crystal  symmetry  system  measured  method  remark  cell volume per atom [Å³/atom]
GeSc2SeTe3  Imm2  -  -  SevenNet-0 (machine-learned potential)  -  28.1
ScHO2  No. 166  -  -  MACE-MPA-0+D3(BJ) (machine-learned potential)  -  10.0
Cu3AuBr4  No. 139  -  -  DFT (PBE)  -  21.2
B20 FeSi  -  biaxially strained by +1% in the (111) plane  -  r2SCAN+rVV10  -  10.8
Mg2CdZn2O5  No. 160  -  -  MACE-MPA-0 (machine-learned potential)  -  13.2
CuAlNF  No. 156  -  -  WC  -  11.7
Ta2NbCN2  Pm  -  -  PET-MAD-S 1.6 (machine-learned potential)  -  11.7
AlBNP  No. 156  -  -  MACE-MPA-0 (machine-learned potential)  -  11.7
HfZr3CN3  No. 160  biaxially strained by +2.4% in the (0001) plane  -  PET-MAD-S 1.6 (machine-learned potential)  -  12.7
LaNi2P2  No. 139  -  volume 15.47 Å³/atom (diffraction)  PET-MAD-S 1.6 (machine-learned potential)  doubtful: it relaxed to a cell whose proportions differ from the given one's by over 8%  15.8
La5YO9  No. 156  biaxially strained by +1.5% in the (11-20) plane  -  MACE-MPA-0 (machine-learned potential)  -  16.3
K2MnP2O7  No. 113  -  -  PBE+U  -  16.0
Be3ZnO4  No. 38  -  -  DFT (PBE)  -  8.6
Ba3Sn2  P43212  -  -  PET-MAD-S 1.6 (machine-learned potential)  -  39.6
1T-PtSe2  No. 164  biaxially strained by -1.2% in the (0001) plane  unstrained PtSe2 (P-3m1): volume 20.18 Å³/atom (diffraction)  vdW-DF-C09  -  20.5
CuAu-ordered Ga2PAs  -  -  -  GFN1-xTB (tight binding)  -  23.2
B1 SiC  -  -  SiC (R3m): volume 10.33 Å³/atom (diffraction)  DFT (PBEsol)  -  8.2
Sn2ZrHfO6  No. 123  -  -  DFT (PBE)  -  14.4
AuAlI4  No. 166  -  -  rVV10  -  33.1
β-GaAlO3  No. 12  -  -  MACE-MPA-0+D3(BJ) (machine-learned potential)  -  10.2
Hf2N2Te  No. 164  -  -  DFT (PBEsol)  -  15.9
Ca3AsF3  Pm-3m  -  -  DFT-LDA  -  20.8
Rb2TiF6  No. 164  -  -  DFT (PBE)  -  17.3
CdZn2Te3  No. 156  -  -  Stillinger-Weber (force field)  -  30.1
Ca2P  No. 166  -  -  DFT-LDA  -  32.2
Ni3Pd3Sn2  Pmm2  -  -  DFT (PBEsol)  -  14.2
Mg5S3Se2  R3m  -  -  DFT-LDA  -  23.8
beta-Cr2N  -  -  volume 9.97 Å³/atom (diffraction)  PET-OMat-S (machine-learned potential)  -  9.6
alpha-CsPbI3  -  -  CsPbI3 (Pnma): volume 44.51 Å³/atom (295 K, diffraction)  DFT (PBE)  -  52.5
MgTiO3  No. 140  -  MgTiO3 (R-3): volume 10.25 Å³/atom (diffraction)  rigid-ion Morse (force field)  -  10.6
Fe2CoNi  No. 47  -  -  PET-OMat-S (machine-learned potential)  -  11.3
NiAl3  P-6m2  -  -  MEAM (force field)  doubtful: it relaxed to a cell whose proportions differ from the given one's by over 8%  14.7